Calculated properties

We ran Boltzmann equation in r2SCAN on tetragonal RaV2N4 in I4/mmm (temperature: 300) and found that its isotropic average of the lattice thermal conductivity tensor at room temperature (Boltzmann transport, r2SCAN meta-GGA) is 5.62 W m⁻¹ K⁻¹.
We ran Boltzmann equation in r2SCAN on spinel MgRh2O4 (temperature: 300, grain: 20) and found that its isotropic average of the lattice thermal conductivity tensor at room temperature (Boltzmann transport, r2SCAN meta-GGA) is 55.90 W m⁻¹ K⁻¹, its lattice thermal conductivity along the least conductive direction at room temperature (BTE, r2SCAN) is 55.90 W m⁻¹ K⁻¹, its ratio of κL in the most conductive direction to that in the least conductive at room temperature (Boltzmann transport, r²SCAN) is 1.00, its mean relative spectral width of the phonon modes at room temperature from Boltzmann transport theory at the r²SCAN level is 0.5 %, its off-diagonal share of the lattice thermal conductivity at room temperature from r2SCAN Boltzmann transport is 1 % and its lattice contribution to the thermal conductivity κ_lat (300 K, 20 nm grains, r2SCAN) is 8.2 W m⁻¹ K⁻¹.
When tetragonal TaNb3B4O16 in P-4m2 (temperature: 300, grain: 20) is calculated with Boltzmann equation in r2SCAN, the isotropic average of the lattice thermal conductivity tensor at room temperature (Boltzmann transport, r2SCAN meta-GGA) is 34.72 W m⁻¹ K⁻¹, the lattice thermal conductivity along the least conductive direction at room temperature (BTE, r2SCAN) is 31.20 W m⁻¹ K⁻¹, the ratio of κL in the most conductive direction to that in the least conductive at room temperature (Boltzmann transport, r²SCAN) is 1.34, the mean relative spectral width of the phonon modes at room temperature from Boltzmann transport theory at the r²SCAN level is 0.6 %, the off-diagonal share of the lattice thermal conductivity at room temperature from r2SCAN Boltzmann transport is 2 % and the lattice contribution to the thermal conductivity κ_lat (300 K, 20 nm grains, r2SCAN) is 8.0 W m⁻¹ K⁻¹.
We ran Boltzmann equation in r2SCAN on trigonal LiYbAlF6 in P-31c and found that its isotropic average of the lattice thermal conductivity tensor at room temperature (Boltzmann transport, r2SCAN meta-GGA) is 2.71 W m⁻¹ K⁻¹.
We ran Boltzmann equation in r2SCAN+D4 on rhombohedral LuBiTe3 in R3m and found that its isotropic average of the lattice thermal conductivity tensor at room temperature (Boltzmann transport, r2SCAN meta-GGA) is 2.11 W m⁻¹ K⁻¹.
When tetragonal thallium monoselenide (temperature: 300) is calculated with Boltzmann equation in r2SCAN+rVV10, the isotropic average of the lattice thermal conductivity tensor at room temperature (Boltzmann transport, r2SCAN meta-GGA) is 0.57 W m⁻¹ K⁻¹. In experiments on it, the thermal conductivity is 0.5 W/(m K) (300 K).
We ran Boltzmann equation in r2SCAN+rVV10 on trigonal CaZr2I4Cl2 in P-3m1 (temperature: 300) and found that its isotropic average of the lattice thermal conductivity tensor at room temperature (Boltzmann transport, r2SCAN meta-GGA) is 5.98 W m⁻¹ K⁻¹.
We ran Boltzmann equation in r2SCAN on Na2SrHgSb2 in Pmc21 (temperature: 300) and found that its isotropic average of the lattice thermal conductivity tensor at room temperature (Boltzmann transport, r2SCAN meta-GGA) is 0.40 W m⁻¹ K⁻¹.
We ran Boltzmann equation in r2SCAN+rVV10 on trigonal Y2MgCBr4 in P-3m1 (temperature: 300) and found that its isotropic average of the lattice thermal conductivity tensor at room temperature (Boltzmann transport, r2SCAN meta-GGA) is 5.43 W m⁻¹ K⁻¹, its lattice thermal conductivity along the least conductive direction at room temperature (BTE, r2SCAN) is 0.58 W m⁻¹ K⁻¹, its ratio of κL in the most conductive direction to that in the least conductive at room temperature (Boltzmann transport, r²SCAN) is 13.43, its mean relative spectral width of the phonon modes at room temperature from Boltzmann transport theory at the r²SCAN level is 2.0 % and its off-diagonal share of the lattice thermal conductivity at room temperature from r2SCAN Boltzmann transport is 2 %.
When orthorhombic CsP in P2_12_12_1 (temperature: 300) is calculated with Boltzmann equation in r2SCAN+rVV10, the isotropic average of the lattice thermal conductivity tensor at room temperature (Boltzmann transport, r2SCAN meta-GGA) is 0.54 W m⁻¹ K⁻¹.
When tetragonal DyScOS2 in P4/nmm (temperature: 300) is calculated with Boltzmann equation in r2SCAN, the isotropic average of the lattice thermal conductivity tensor at room temperature (Boltzmann transport, r2SCAN meta-GGA) is 7.60 W m⁻¹ K⁻¹, the minimum over directions of the r2SCAN lattice thermal conductivity (LTC) at room temperature is 1.43 W m⁻¹ K⁻¹, the lattice thermal conductivity anisotropy κ_max/κ_min at room temperature (r2SCAN) is 7.5, the mean relative phonon linewidth at room temperature (r2SCAN) is 1.5 % and the off-diagonal share of the lattice thermal conductivity at room temperature from r2SCAN Boltzmann transport is 2 %.
We ran Boltzmann equation in r2SCAN+rVV10 on trigonal PdPt2S6 in P3m1 (temperature: 300) and found that its isotropic average of the lattice thermal conductivity tensor at room temperature (Boltzmann transport, r2SCAN meta-GGA) is 79.19 W m⁻¹ K⁻¹.
We ran Boltzmann equation in r2SCAN+rVV10 on orthorhombic CsAgZnS2 in Cmme and found that its isotropic average of the lattice thermal conductivity tensor at room temperature (Boltzmann transport, r2SCAN meta-GGA) is 1.32 W m⁻¹ K⁻¹, its lattice thermal conductivity along the least conductive direction at room temperature (BTE, r2SCAN) is 0.79 W m⁻¹ K⁻¹, its relative coherence contribution to the lattice thermal conductivity at room temperature (dispersion-corrected r2SCAN) is 8 %, its average frequency-normalised phonon broadening at room temperature from r2SCAN including dispersion interactions is 2.3 % and its ratio of κL in the most conductive direction to that in the least conductive at room temperature (Boltzmann transport, r²SCAN) is 2.51.
We ran Boltzmann equation in r2SCAN on rhombohedral NaNbTeS in R3m (temperature: 300) and found that its isotropic average of the lattice thermal conductivity tensor at room temperature (Boltzmann transport, r2SCAN meta-GGA) is 7.44 W m⁻¹ K⁻¹.
We ran Boltzmann equation in r2SCAN on monoclinic CsCuTeO3 in P2_1/m (temperature: 300) and found that its isotropic average of the lattice thermal conductivity tensor at room temperature (Boltzmann transport, r2SCAN meta-GGA) is 0.60 W m⁻¹ K⁻¹.
When hexagonal ScAl3O3N2 in P6_3mc (temperature: 300, grain: 20) is calculated with Boltzmann equation in r2SCAN, the isotropic average of the lattice thermal conductivity tensor at room temperature (Boltzmann transport, r2SCAN meta-GGA) is 25.28 W m⁻¹ K⁻¹, the lattice thermal conductivity along the least conductive direction at room temperature (BTE, r2SCAN) is 19.29 W m⁻¹ K⁻¹, the ratio of κL in the most conductive direction to that in the least conductive at room temperature (Boltzmann transport, r²SCAN) is 1.47, the mean relative spectral width of the phonon modes at room temperature from Boltzmann transport theory at the r²SCAN level is 1.5 %, the off-diagonal share of the lattice thermal conductivity at room temperature from r2SCAN Boltzmann transport is 2 % and the lattice contribution to the thermal conductivity κ_lat (300 K, 20 nm grains, r2SCAN) is 8.5 W m⁻¹ K⁻¹.